DFT results

[PBE+U] Ca2HfCrO6 in Pm: cell length a = 4.200 Å, unit cell dimension b = 3.996 Å, c-axis length = 7.697 Å, β angle of the conventional unit cell = 90.30 degrees
[PBE] α-manganese telluride: cell length a = 4.100 Å, c-axis length = 6.446 Å, density = 6.462 g/cm3, ⟨dNN⟩ = 2.863 Å; vs expt.: a = 4.15, c = 6.71 Å (hexagonal), density 6 g/cm³ (hexagonal, 298 K)
[r2SCAN] Pb4C3Ge in P-4m2, at 2 GPa: cell length a = 3.839 Å, c-axis length = 11.53 Å, density = 9.162 g/cm3, ⟨dNN⟩ = 2.358 Å, shortest bond length from Ge to its first coordination sphere = 2.687 Å, maximum distance from Ge to its first-shell neighbors = 2.687 Å
[PBEsol] Na3LiS4 in P-3m1, under biaxial strain of +1.2% in the (0001) plane: cell length a = 4.427 Å, c-axis length = 9.734 Å, density = 2.052 g/cm3, ⟨dNN⟩ = 2.500 Å, shortest bond length from Na to its first coordination sphere = 2.776 Å, maximum distance from Na to its first-shell neighbors = 2.937 Å
[PBE+U] Na2Mn3InO8 in R-3m: cell length a = 6.148 Å, c-axis length = 15.79 Å
[r2SCAN] HfTaC2 in Cm: cell length a = 10.17 Å, unit cell dimension b = 4.532 Å, c-axis length = 6.431 Å, density = 13.59 g/cm3, ⟨dNN⟩ = 2.256 Å, β angle of the conventional unit cell = 108.5 degrees; vs expt.: Ta0.5Hf0.5C (alloy, rock salt, Fm-3m): density 13.6 g/cm³ (X-ray diffraction)
[PBEsol] HfSnO4 in Cmmm, under uniaxial strain of -2.4% in the [100] direction: cell length a = 6.611 Å, unit cell dimension b = 6.811 Å, c-axis length = 3.228 Å, density = 8.254 g/cm3, ⟨dNN⟩ = 2.048 Å, shortest bond length from O to its first coordination sphere = 2.027 Å
[PBE] orthorhombic iron(II) disulfide: cell length a = 4.437 Å, unit cell dimension b = 5.411 Å, c-axis length = 3.390 Å, density = 4.895 g/cm3, ⟨dNN⟩ = 2.228 Å, shortest bond length from S to its first coordination sphere = 2.228 Å; vs expt.: a = 4.447, b = 5.429, c = 3.385 Å (marcasite, single crystal, 160 K, Pnnm setting, single-crystal X-ray diffraction, on the paper's own axes), density 4.85 g/cm³ (marcasite, from specific gravity)
[PBE] Nb3TiO8 in C2/m: cell length a = 9.714 Å, unit cell dimension b = 5.954 Å, c-axis length = 4.853 Å, density = 5.379 g/cm3, ⟨dNN⟩ = 2.027 Å, β angle of the conventional unit cell = 90.75 degrees
[PBE+D3(BJ)] 3R-molybdenum diselenide, under biaxial strain of +0.75% in the (0001) plane: cell length a = 3.308 Å, c-axis length = 18.89 Å, density = 7.062 g/cm3, ⟨dNN⟩ = 2.533 Å, shortest bond length from Se to its first coordination sphere = 2.532 Å, maximum distance from Se to its first-shell neighbors = 2.534 Å; vs expt.: unstrained MoSe2 (3-layer polytype, R3m): a = 3.292, c = 19.392 Å (powder); unstrained MoSe2 (P63/mmc): density 6.9 g/cm³
[r2SCAN] stannite copper zinc germanium sulfide in I-42m, P = 4 GPa: cell length a = 5.205 Å, c-axis length = 10.47 Å, density = 4.605 g/cm3, ⟨dNN⟩ = 2.245 Å, mean S-site bond distance (CN = 4) = 2.259 Å; vs expt.: Cu2ZnGeS4 (stannite, I-42m) at ambient pressure: a = 5.342, c = 10.513 Å (300 K), density 4.354 g/cm³ (300 K, X-ray)
[PBE] ScNbGe2 in Pmn21, under biaxial strain of +0.75% in the (100) plane: cell length a = 3.777 Å, unit cell dimension b = 7.121 Å, c-axis length = 5.331 Å, density = 6.557 g/cm3, ⟨dNN⟩ = 2.648 Å, shortest bond length from Sc to its first coordination sphere = 2.704 Å
[PBE] As2SeS2, sheet: cell length a = 4.668 Å, unit cell dimension b = 12.33 Å, ⟨dNN⟩ = 2.315 Å, separation of the outermost nuclei along the surface normal = 2.962 Å, shortest bond length from S to its first coordination sphere = 2.278 Å, maximum distance from S to its first-shell neighbors = 2.306 Å
[PBE] hcp Fe in P63/mmc (remark: doubtful): cell length a = 2.458 Å, c-axis length = 3.886 Å, density = 9.123 g/cm3, ⟨dNN⟩ = 2.406 Å, shortest bond length from Fe to its first coordination sphere = 2.406 Å, maximum distance from Fe to its first-shell neighbors = 2.458 Å; vs expt.: Fe (cubic): density 7.86 g/cm³ (293 K)
[r2SCAN] beta-yttrium pyrosilicate: cell length a = 6.883 Å, unit cell dimension b = 8.994 Å, c-axis length = 4.736 Å, density = 4.004 g/cm3, ⟨dNN⟩ = 1.741 Å, β angle of the conventional unit cell = 101.8 degrees; vs expt.: a = 6.9, b = 8.98, c = 4.72 Å (on the paper's own axes), density 4.02 g/cm³ (β, theoretical (X-ray) density)
[PBE+U] Li2MnVO5 in P4/nmm: cell length a = 6.558 Å, c-axis length = 4.837 Å